Computed values

cesium silver bismuth sulfide (CsAgBi2S4) [Cmc21] was studied in hybrid DFT (HSE06), where its calculated energy band gap equals 1.54 eV.
TaNSe [Pmmn] was studied in r2SCAN+rVV10, where its crystal density equals 8.15 g/cm3 and its energy of cohesion equals 6.37 eV atom⁻¹.
Within DFT (r2SCAN), potassium sodium yttrium phosphide (K2NaYP2) [P-4m2] is found to have a crystal density of 2.42 g/cm3, an energy relative to competing phases of 45 meV/atom and an energy of cohesion of 3.13 eV atom⁻¹.
Within DFT (r2SCAN), yttrium aluminum oxide (Y3AlO6) [Cmc21] is found to have an E_f of -3.74 eV atom⁻¹.
Within DFT (r2SCAN), thorium iron germanide (Th6FeGe3) [Immm] is found to have an average volume per atom of 26.4 Å³ per atom.
Within r2SCAN+rVV10, cobalt ruthenium phosphide (CoRuP) [P-62m] is found to have an E_f of -0.47 eV atom⁻¹.
Within r2SCAN+D4, copper(I) bromide [Pa-3] is found to have a crystal density of 5.98 g/cm3 and an energy relative to competing phases of 84 meV/atom. In experiments on CuBr (zincblende, F-43m), the density is 5.17 g/cm³.
Within DFT (r2SCAN), the Sc-Zr-Co-In compound ScZr7Co16In8 [R3m] is found to have an E_f of -0.20 eV atom⁻¹.
Within DFT (r2SCAN), lithium zirconium phosphide (Li2ZrP2) [P-3m1] is found to have a crystal density of 3.25 g/cm3, an energy relative to competing phases of -26 meV/atom, an energy of cohesion of 4.21 eV atom⁻¹ and an electronic DOS g(EF) of 0.03 per eV per atom.
Within DFT (r2SCAN), the Na-Sc-Sn compound NaScSn [Pnma] is found to have a magnetization M of 0.00 μ_B/atom.
Within DFT-PBE, potassium niobium oxide (KNbO2) [P63/mmc] is found to have a magnetization M of 0.00 μ_B/atom.
Cu2RhO3 [C2/m] was studied in DFT (r2SCAN), where its crystal density equals 6.76 g/cm3, its energy relative to competing phases equals 21 meV/atom, its energy of cohesion equals 4.39 eV atom⁻¹ and its electronic DOS g(EF) equals 0.18 per eV per atom.
CsAsSO6 [Cmcm] was studied in r2SCAN+rVV10, where its E_f equals -1.63 eV atom⁻¹.
CaAuSi [Imm2] was studied in DFT-PBE, where its calculated energy band gap equals 0.00 eV.
Within r2SCAN+rVV10, sodium copper arsenide (NaCu4As2) [R-3m] is found to have an E_f of -0.18 eV atom⁻¹.
cesium actinium copper selenide (CsAc2CuSe4) [I-42d] was studied in r2SCAN+rVV10, where its magnetization M equals 0.00 μ_B/atom.
Within G0W0@r2SCAN, silver chromate [Pnma] (start: r²SCAN) is found to have a minimum direct gap from r²SCAN-based G₀W₀ of 2.35 eV and an energy difference between the lowest direct and fundamental quasiparticle gaps (G₀W₀, r²SCAN starting point) of 0.07 eV.
Gd2AgO4 [Cmce] was studied in DFT (r2SCAN), where its relative mass loss Δm/m0 for the first O2 release step equals 2.2 %.
Within DFT-PBE, AgGaSeS [P21/c] is found to have an average volume per atom of 24.4 Å³ per atom.
Within r2SCAN fit to orders, rubidium chromium sulfide (Rb6Cr5S8) [I4mm] (transition: Curie) is found to have a paramagnetic Curie temperature θp by total-energy mapping of magnetic orders of -1599 K.
Within hybrid DFT (HSE06), hafnium trisulfide [P21/m] is found to have a calculated min. direct gap of 2.02 eV. In the lab, HfS3 (monoclinic ZrSe3-type, P21/m) shows a smallest direct gap of 2.3 eV (nanostructure, UV-vis-NIR absorption).
Ti4VW4 [I4/mmm] was studied in DFT (r2SCAN), where its shear modulus equals 43 GPa and its Young's modulus equals 121 GPa.
Within DFT (r2SCAN), Na2MnTeO6 [P21/c] is found to have a magnetization M of 0.30 μ_B/atom.
barium tantalum oxide (Ba3Ta2O8) [R-3] was studied in DFT-PBE, where its magnetization M equals 0.00 μ_B/atom.